Calculations on AgNaO (#123) with SevenNet-0 (machine-learned potential) yield a ΔEf of -0.8 eV/atom.

With r2SCAN, we obtain for In2Ga2P3F3 (#146) (remark: doubtful: it includes the strain energy of another functional's geometry) a ΔEf of -1.0 eV/atom.

With PW91, we obtain for Pt2Ni2GeSi3 (#6) (remark: doubtful: it includes the strain energy of another functional's geometry) a ΔEf of -0.5 eV/atom.

With rev-vdW-DF2, we obtain for WSn3STe7 (#6) a ΔEf of -0.1 eV/atom.

Calculations on CrFe2V2Si3 (#72) with PBE yield a ΔEf of -0.4 eV/atom.

With LDA, we obtain for AlB2N3 (#156) (remark: doubtful: it includes the strain energy of another functional's geometry) a ΔEf of -1.3 eV/atom.

Calculations on In3GaSbAs3 (#6) with revPBE (remark: doubtful: it includes the strain energy of another functional's geometry) yield a ΔEf of -0.2 eV/atom.

Calculations on Co2Ni3Al5 (#65) with r2SCAN (remark: doubtful: it includes the strain energy of another functional's geometry) yield a ΔEf of -0.6 eV/atom.

With r2SCAN, we obtain for Hf3NbO8 (#115) (remark: doubtful: it includes the strain energy of another functional's geometry) a ΔEf of -3.6 eV/atom.

With PBEsol, we obtain for perovskite KMgF3 (#221) a ΔEf of -3.3 eV/atom.

Experimentally, PdS2 (Pbca) has a formation enthalpy of -78 kJ/mol (give or take 0.044, at 298 K). Calculations on cubic PdS2 with PBE (remark: doubtful: it includes the strain energy of another functional's geometry) yield a ΔEf of -0.2 eV/atom.

With PBE, we obtain for PtAgCuAl (#216) a ΔEf of -0.3 eV/atom.

With r2SCAN+D4, we obtain for La4B2N5 (#12) (remark: doubtful: it includes the strain energy of another functional's geometry) a ΔEf of -1.6 eV/atom.

Calculations on NiCu3 (#139) with PET-OMat-S (machine-learned potential) yield a ΔEf of 0.0 eV/atom.

When GaSe (phase not stated) is measured, the formation enthalpy is -38 kcal/mol (298 K). With PBE+D3(BJ), we obtain for GaSe (#225) a ΔEf of -0.4 eV/atom.

In experiments on AuIn2 (Fm-3m), the formation enthalpy is -18 kcal/mol (298.15 K). With PBE, we obtain for AuIn2 (#225) a ΔEf of -0.2 eV/atom.

In the lab, HfO2 (phase not stated) shows a formation enthalpy of -273.6 kcal/mol (298.15 K, combustion calorimetry). With MS2, we obtain for ferroelectric orthorhombic HfO2 (remark: doubtful: it includes the strain energy of another functional's geometry) a ΔEf of -3.7 eV/atom.

Calculations on CsTi2CP (P4mm) with PET-MAD-S 1.6 (machine-learned potential) yield a ΔEf of -0.6 eV/atom.

Calculations on TiNb3Co8 (P-4m2) with PBE yield a ΔEf of -0.2 eV/atom.

Measurements on ZnSnP2 (I-42d) find a formation enthalpy of -86.6 kJ/mol, or -0.224 eV/atom. With r2SCAN, we obtain for chalcopyrite ZnSnP2 (#122) a ΔEf of -0.3 eV/atom.

With r2SCAN+D3(BJ)-ATM, we obtain for VNCl (#65) (remark: doubtful: it includes the strain energy of another functional's geometry) a ΔEf of -0.9 eV/atom.

Calculations on ZrC2O6 (#21) with PW91 (remark: doubtful: it includes the strain energy of another functional's geometry) yield a ΔEf of -1.6 eV/atom.

Calculations on Nb8Al2C3N3 (#164) with MACE-MPA-0 (machine-learned potential) yield a ΔEf of -0.7 eV/atom.

With r2SCAN, we obtain for Li3Fe3PdO8 (#166) a ΔEf of -1.6 eV/atom.

With LDA, we obtain for WS3 (#129) a ΔEf of -0.2 eV/atom.

With PBE, we obtain for Ir3NiSi8 (#47) (remark: doubtful: it includes the strain energy of another functional's geometry) a ΔEf of -0.5 eV/atom.

Calculations on Sn5CdO6 (#99) with PBE+D3(BJ) yield a ΔEf of -1.2 eV/atom.

With revPBE+D3(BJ), we obtain for GaB2Sb3 (#156) (remark: doubtful: it includes the strain energy of another functional's geometry) a ΔEf of 0.4 eV/atom.

Calculations on In3P2Sb (#21) with PET-OMAD-S (machine-learned potential) yield a ΔEf of -0.1 eV/atom.

In the lab, CdTe (F-43m) shows a formation enthalpy of -99.6 kJ/mol, or -0.516 eV/atom (298 K). Calculations on rock salt CdTe with r2SCAN+D4 (remark: doubtful: it includes the strain energy of another functional's geometry) yield a ΔEf of -0.4 eV/atom.

With PET-OMat-S (machine-learned potential), we obtain for CoPtNi2 (R-3m) a ΔEf of 0.0 eV/atom.

Calculations on AuGa2AlP4 (Pm) with PBE yield a ΔEf of -0.3 eV/atom.